Calculated properties

Within DFT (r2SCAN), NbMn4Rh (space group F-43m) is found to have a mean atomic volume of 14 Å3/atom. Within DFT (r2SCAN), intermetallic ZrNi4Ir (space group F-43m) is found to have a mean atomic volume of 13 Å3/atom. Ti6Ge2Si (space group P-62m) was studied in DFT (r2SCAN), where its mean atomic volume equals 16 Å3/atom. Within r2SCAN+U, CaSmCuO3Cl (space group P4/nmm) is found to have a mean atomic volume of 15 Å3/atom. Within DFT (r2SCAN), La3GaAl3 (space group C2/m) is found to have a mean atomic volume of 27 Å3/atom. the barium yttrium tin fluoride Ba2YSn2F11 (space group P32) was studied in DFT (r2SCAN), where its mean atomic volume equals 17 Å3/atom. Tb (space group R-3m) was studied in DFT (r2SCAN), where its mean atomic volume equals 33 Å3/atom. In the lab, Tb (P63/mmc) shows a volume of 32.13 Å³/atom (diffraction). Sc3RuIn (space group Fmmm) was studied in DFT (r2SCAN), where its mean atomic volume equals 21 Å3/atom. the bismuth gallium aluminum selenide BiGaAlSe4 (space group P4/nnc) was studied in r2SCAN+rVV10, where its mean atomic volume equals 27 Å3/atom. the barium ruthenium nitride Ba2RuN3 (space group Cmce) was studied in DFT (r2SCAN), where its mean atomic volume equals 19 Å3/atom. Within r2SCAN+U, NaCeO2 (space group I41/amd) is found to have a mean atomic volume of 16 Å3/atom. Rb3Tb2TmTe6 (space group C2/m) was studied in r2SCAN+rVV10, where its mean atomic volume equals 37 Å3/atom. Within DFT (r2SCAN), PmBN2 (space group R-3c) is found to have a mean atomic volume of 12 Å3/atom. Nb4Cr3Ru (space group Pmmm) was studied in DFT (r2SCAN), where its mean atomic volume equals 15 Å3/atom. Within r2SCAN+U, the barium neptunium molybdenum oxide Ba2NpMoO6 (space group C2/m) is found to have a mean atomic volume of 15 Å3/atom. intermetallic Ag3Al5 (space group Cm) was studied in DFT (r2SCAN), where its mean atomic volume equals 16 Å3/atom. the calcium magnesium tantalum oxide Ca2MgTaO6 (space group P21/c) was studied in DFT (r2SCAN), where its mean atomic volume equals 12 Å3/atom. Within DFT (r2SCAN), Mg2CoGa (space group P63/mmc) is found to have a mean atomic volume of 17 Å3/atom. melilite-type Na2ZnV2O7 was studied in DFT (r2SCAN), where its mean atomic volume equals 14 Å3/atom. intermetallic ScVZn4 (space group F-43m) was studied in DFT (r2SCAN), where its mean atomic volume equals 15 Å3/atom. Fe2Rh3Ir3 (space group Pmmm) was studied in DFT (r2SCAN), where its mean atomic volume equals 14 Å3/atom. YbCmS3 (space group Cmcm) was studied in DFT (r2SCAN), where its mean atomic volume equals 23 Å3/atom. Within DFT (r2SCAN), Nb2Ru5SnB2 (space group P4/mbm) is found to have a mean atomic volume of 13 Å3/atom. dicobalt germanide (space group P4/nmm) was studied in DFT (r2SCAN), where its mean atomic volume equals 12 Å3/atom.